orthorhombic CoNi2S4 in Fddd
functional: RPBE
density of states within about 0.4 eV of the Fermi level: 0.511 states/eV per atom

orthorhombic LaTaN2O in Fmmm, substitutional Si impurity at the N site (Si_N) (6-fold site), 1 in every 12 substituted
functional: GGA-PBEsol
substitution energy: 5.86 eV

HgZnS2 in R3m
functional: HSE06@PBE
calculated band gap: 1.28 eV

InAlO3 in C2/m
functional: SevenNet-0 (machine-learned potential)
energy of formation: -2.31 eV/atom

orthorhombic InGaAlAs3 in Imm2
functional: HSE06@PBE
calculated band gap: 0.96 eV

MgTaN2 in P4/mmm, (110) surface, 6.5 Å film
functional: r²SCAN
mean distance to the nearest neighbour: 2.107 Å
distance between the film's outermost nuclei: 4.455 Å
shortest distance between two atoms: 2.038 Å

rock-salt CsF, substitutional Ba impurity at the Cs site (Ba_Cs), 1 in every 16 substituted
functional: GGA-PBEsol
substitution energy: 0.21 eV

tetragonal Cu2AlGaS4 in I-4, neutral Cu on the Al site (Cu_Al), 32 atoms per supercell
functional: GGA-PBE
remark: doubtful
net spin moment of the cell: 0.250 μB
largest spin moment on one atom: 0.026 μB

rutile-type IrO2
functional: GGA-PBE
remark: doubtful: it includes the strain energy of another functional's geometry
energy of formation: -0.77 eV/atom
measured: formation enthalpy = -0.8343 eV/atom (298 K)

cubic Fe4SiGeO8 in F-43m
functional: CHGNet 0.3.0 (machine-learned potential)
shear modulus (Hill average): 26.58 GPa
Young's modulus (Hill average): 74.62 GPa
highest zone-centre vibration of the computed cell: 685.4 cm⁻¹
energy of mixing from Fe2SiO4 and Fe2GeO4 in the Fd-3m structure: 2.839 meV/atom
Poisson's ratio (Hill average): 0.404
longitudinal speed of sound in a polycrystal: 5.753 km/s

HfTiSi2 in P21/m, (110) surface, 6.0 Å film
functional: r²SCAN
remark: doubtful: it includes the strain energy of another functional's geometry
surface energy: 2.16 J/m2

triclinic SiO2 in P1, substitutional Al impurity at the Si site (Al_Si) (site 1 of 4), 1 in every 8 substituted
functional: GGA-PBEsol
net spin moment of the cell: 1 μB
largest spin moment on one atom: 0.229 μB

D022 NbAl3 (100) in I4/mmm, 3.8 Å thick layer
functional: rVV10+SOC
work function: 4.24 eV

tetragonal CaSeO4 (001) in I4_1/a, 8.7 Å thick layer
functional: GGA-PBEsol
surface energy: 0.41 J/m2

α-RbC2N3, neutral Rb vacancy defect (v_Rb), 24-atom supercell, referenced to the pure elements
functional: GGA-PBE
remark: doubtful: it includes the strain energy of another functional's geometry
defect formation energy: 4.98 eV

Mo2Te3S in Cm, sheet, 2 layers
functional: DFT-LDA
remark: doubtful
electron affinity: 3.87 eV

CaZn2AsBi in P3m1
functional: optB88-vdW
density of states within about 0.4 eV of the Fermi level: 0.086 states/eV per atom

tetragonal La4Mn2FeCoSn4 in I-42m
functional: MACE-MPA-0 (machine-learned potential)
bulk modulus: 52 GPa

hexagonal Ni2Al5 in P6_3/mmc, neutral Al on the Ni site (Al_Ni) (12-fold site), Ni-rich case, periodic cell with 28 atoms
functional: r²SCAN
defect formation energy: 2.84 eV

tetragonal YTiGe (100) in P4/nmm, 4.0 Å thick layer
functional: revPBE
density of states within about 0.2 eV of the Fermi level: 1.740 states/eV per atom

orthorhombic SnSi11 in Pmm2
functional: GFN1-xTB (tight binding)
volume: 22.6 Å³/atom

tetragonal LaSbTe (100) in P4/nmm, 8.7 Å thick layer
functional: GGA-PBEsol
ionization energy: 4.35 eV

tetragonal Ga2AsN in P-4m2
functional: optB88-vdW
shear modulus (Hill average): 48.18 GPa
Young's modulus (Hill average): 122.2 GPa
energy of mixing from GaAs and GaN in the F-43m structure: 318.7 meV/atom
Poisson's ratio (Hill average): 0.268
longitudinal speed of sound in a polycrystal: 5.297 km/s
transverse speed of sound in a polycrystal: 2.982 km/s

monoclinic PtPdTe4 (001) in P2_1/c, 10.0 Å thick layer
functional: GGA-PBE
remark: doubtful: it includes the strain energy of another functional's geometry
surface energy: 0.18 J/m2

BiIn3O6 in R3, Mo substituting for In (site 1 of 3), 1 in 9
functional: GGA-PBEsol
substitution energy: 0.90 eV

Ti2InC in P63/mmc, neutral Ti-on-In antisite, 32-atom cell, from the pure elements
functional: GGA-PBE
remark: doubtful: it includes the strain energy of another functional's geometry
defect formation energy: 1.12 eV

TiP-type ZrAs in P63/mmc
functional: MACE-MPA-0 (machine-learned potential)
volume: 20.5 Å³/atom
measured: volume = 20.16 Å³/atom (diffraction)

Si2GeO6 in C222
functional: GGA-PBE
calculated band gap: 4.44 eV

Ge4Te3S, isolated sheet
functional: GGA-PBE
mean distance to the nearest neighbour: 2.590 Å
height between the outermost atoms: 3.090 Å
lattice constant a: 8.358 Å
lattice constant b: 8.730 Å
mean distance from S to its 3 nearest neighbours: 2.453 Å
mean distance from Te to its 3 nearest neighbours: 2.861 Å

orthorhombic WMn (010) in Cmm2, 4.2 Å thick layer
functional: GGA-PBEsol
density of states within about 0.2 eV of the Fermi level: 1.302 states/eV per atom
spin polarisation near the Fermi level: 4.64 %
largest spin moment on one atom: 2.330 μB

wurtzite BP (10-10) in P6_3mc, 13.8 Å thick layer
functional: PBE+D3(BJ)
ionization energy: 4.93 eV

hexagonal TaMo3S8 in P-6m2, substitutional As impurity at the S site (As_S) (site 4 of 4), 1 in every 24 substituted
functional: SevenNet-l3i5 (machine-learned potential)
remark: doubtful: it includes the strain energy of another functional's geometry
substitution energy: 1.26 eV